When undoped Bi2Ti4O11 (monoclinic, C2/c) is measured, the optical gap is 3.24 eV (powder, UV-Vis diffuse reflectance). Sn(Bi) in β-bismuth tetratitanate (1 in 4) was studied in HSEsol (remark: doubtful), where its computed largest gap near E_F equals 1.445 eV. Within PBE+D3(BJ), In2Ga2P3As (space group Pmm2, no. 25) is found to have a computed largest gap near E_F of 0.682 eV and a computed gap between the highest occupied and lowest unoccupied levels of 0.682 eV. Zn(i)^{0} in Be3ZnO3Se (space group Pm, no. 6) (32-atom cell) was studied in HSE06@PBE, where its computed largest gap near E_F equals 2.347 eV and its computed gap between the highest occupied and lowest unoccupied levels equals 2.347 eV. Within LDA, YScAlN3 (space group P3m1, no. 156) is found to have a computed largest gap near E_F of 0.234 eV and a computed gap between the highest occupied and lowest unoccupied levels of 0.234 eV. Within HSE06, ordered InSe0.5S0.5 (space group P-6m2, no. 187) is found to have a computed largest gap near E_F of 1.321 eV and a computed gap between the highest occupied and lowest unoccupied levels of 1.321 eV. V(O)^{0} (site 3 of 4) in CaGa4O7 (space group C2/c, no. 15) (24-atom cell) was studied in HSE06@PBE, where its computed largest gap near E_F equals 3.480 eV and its computed gap between the highest occupied and lowest unoccupied levels equals 3.480 eV. Experiment gives LiIO3 (P63) a band gap of 4.0 eV (298 K). Within HSE06@PBE, LiIO3 (space group P63) is found to have a computed largest gap near E_F of 4.627 eV and a computed gap between the highest occupied and lowest unoccupied levels of 4.627 eV. Mg2SnSiN4 (space group C2, no. 5) was studied in HSE06@PBE, where its computed largest gap near E_F equals 3.451 eV and its computed gap between the highest occupied and lowest unoccupied levels equals 3.451 eV. Within HSE06@PBE, ordered Cd0.375Zn0.625S (space group P3m1, no. 156) is found to have a computed largest gap near E_F of 2.328 eV and a computed gap between the highest occupied and lowest unoccupied levels of 2.328 eV. Within HSE06, Bi(Ge) (site 2 of 2) in ordered Ge2.5Si0.5N4 (space group I-4, no. 82) (10% Bi) is found to have a computed largest gap near E_F of 0.677 eV, a computed gap between the highest occupied and lowest unoccupied levels of 0.426 eV, a net spin magnetisation per cell of 0.995 μB and a maximum local spin moment of 0.152 μB. CdHg2Te3 (space group C2) was studied in HSE06@PBE, where its computed largest gap near E_F equals 1.266 eV and its computed gap between the highest occupied and lowest unoccupied levels equals 1.266 eV. ordered Sn0.25Si0.25Ge0.5 (space group P-4m2, no. 115) was studied in PBEsol0, where its computed largest gap near E_F equals 1.284 eV and its computed gap between the highest occupied and lowest unoccupied levels equals 1.284 eV. La(Ba) in cotunnite-type barium hydride (1 in 8) was studied in HSE06, where its computed largest gap near E_F equals 3.436 eV, its computed gap between the highest occupied and lowest unoccupied levels equals 0.000 eV and its maximum local spin moment equals 0.098 μB. HfZnO3 (space group R32, no. 155) was studied in HSE06@PBE, where its computed largest gap near E_F equals 5.273 eV and its computed gap between the highest occupied and lowest unoccupied levels equals 5.273 eV. Experiment gives HfSiO4 (amorphous) a band gap of 6.0 eV. hafnium silicate (space group F-43m, no. 216) was studied in PBE0@PBE, where its computed largest gap near E_F equals 7.175 eV and its computed gap between the highest occupied and lowest unoccupied levels equals 7.175 eV. germanium carbide (space group R3m, no. 160) was studied in B3LYP, where its computed largest gap near E_F equals 3.484 eV and its computed gap between the highest occupied and lowest unoccupied levels equals 3.484 eV. Zn(Cd)^{0} (site 2 of 2) in Cd2Zn3S4Se (space group Cm, no. 8) (30-atom cell) was studied in PBE+D2, where its computed largest gap near E_F equals 1.172 eV and its computed gap between the highest occupied and lowest unoccupied levels equals 1.172 eV. In experiments on Mo0.5W0.5Se2 (monolayer, P63/mmc), the optical gap is 1.57 eV (monolayer, 300 K, photoluminescence). Within rev-vdW-DF2, ordered Mo0.5W0.5Se2 (space group P-3m1, no. 164) is found to have a computed largest gap near E_F of 0.834 eV and a computed gap between the highest occupied and lowest unoccupied levels of 0.834 eV. F(i)^{0} in Si2GeO6 (space group C2, no. 5) (36-atom cell) was studied in HSE06, where its computed largest gap near E_F equals 4.210 eV, its computed gap between the highest occupied and lowest unoccupied levels equals 2.109 eV, its net spin magnetisation per cell equals 1 μB and its maximum local spin moment equals 0.566 μB. Within PBE, NaAgTe (space group P4/nmm, no. 129) is found to have a computed largest gap near E_F of 0.415 eV and a computed gap between the highest occupied and lowest unoccupied levels of 0.415 eV. Li2TiSiO5 (space group P4/nmm) was studied in B3LYP, where its computed largest gap near E_F equals 5.481 eV and its computed gap between the highest occupied and lowest unoccupied levels equals 5.481 eV. O(i)^{0} in AgSbBr4 (space group P2/m, no. 10) (24-atom cell) was studied in r2SCAN+D3(BJ), where its computed largest gap near E_F equals 1.261 eV and its computed gap between the highest occupied and lowest unoccupied levels equals 0.999 eV. CaBe2CS (space group P3m1) (under +1.2% of biaxial strain in the (0001) plane (on the ordered crystal's own axes)) was studied in r2SCAN, where its computed largest gap near E_F equals 1.574 eV and its computed gap between the highest occupied and lowest unoccupied levels equals 1.574 eV. Within r2SCAN+D3(BJ), Cl(I)^{0} in ordered CdI1.5Cl0.5 (space group R-3m, no. 166) (24-atom cell) is found to have a computed largest gap near E_F of 2.457 eV and a computed gap between the highest occupied and lowest unoccupied levels of 2.457 eV. When undoped GeO2 (rutile, P42/mnm) is measured, the band gap is 4.68 eV. Within HSE06@PBE, N(O) in rutile germania (1 in 16) is found to have a computed largest gap near E_F of 2.858 eV, a computed gap between the highest occupied and lowest unoccupied levels of 2.858 eV, a net spin magnetisation per cell of 1 μB and a maximum local spin moment of 0.303 μB. cristobalite-type boron arsenate was studied in PBE0@PBE, where its computed largest gap near E_F equals 7.287 eV and its computed gap between the highest occupied and lowest unoccupied levels equals 7.287 eV. Within r2SCAN+rVV10, Bi substituting for Ge (site 2 of 3) in Ge3Si11 (space group Cm) (1 in 6) (remark: doubtful) is found to have a computed largest gap near E_F of 0.372 eV. Experiment gives Zr0.5Ti0.5O2 (alloy, Pbcn) a band gap of 3.65 eV (diffuse reflectance at room temperature). ordered Zr0.5Ti0.5O2 (space group I-4m2, no. 119) was studied in GLLB-SC, where its computed largest gap near E_F equals 4.322 eV and its computed gap between the highest occupied and lowest unoccupied levels equals 4.322 eV. SnSi5C6 (space group Cm) was studied in rVV10, where its computed largest gap near E_F equals 2.116 eV and its computed gap between the highest occupied and lowest unoccupied levels equals 2.116 eV. O(i)^{0} in ordered Al0.75In0.25N (space group P-43m, no. 215) (32-atom cell) was studied in HSE06@PBE, where its computed largest gap near E_F equals 3.120 eV and its computed gap between the highest occupied and lowest unoccupied levels equals 3.120 eV. In the lab, undoped Ba2ScTaO6 (Fm-3m) shows a band gap of 4.66 eV (powder, diffuse reflectance). Within HSEsol, V(Ba)^{0} in Ba2ScTaO6 (space group P4/mmm, no. 123) (30-atom cell) is found to have a computed largest gap near E_F of 1.775 eV, a computed gap between the highest occupied and lowest unoccupied levels of 0.000 eV, a net spin magnetisation per cell of 2 μB and a maximum local spin moment of 0.342 μB. Si(P) in ordered AlP0.5Sb0.5 (space group P3m1, no. 156) (11.1% Si) was studied in mBJ, where its computed largest gap near E_F equals 0.965 eV and its computed gap between the highest occupied and lowest unoccupied levels equals 0.000 eV.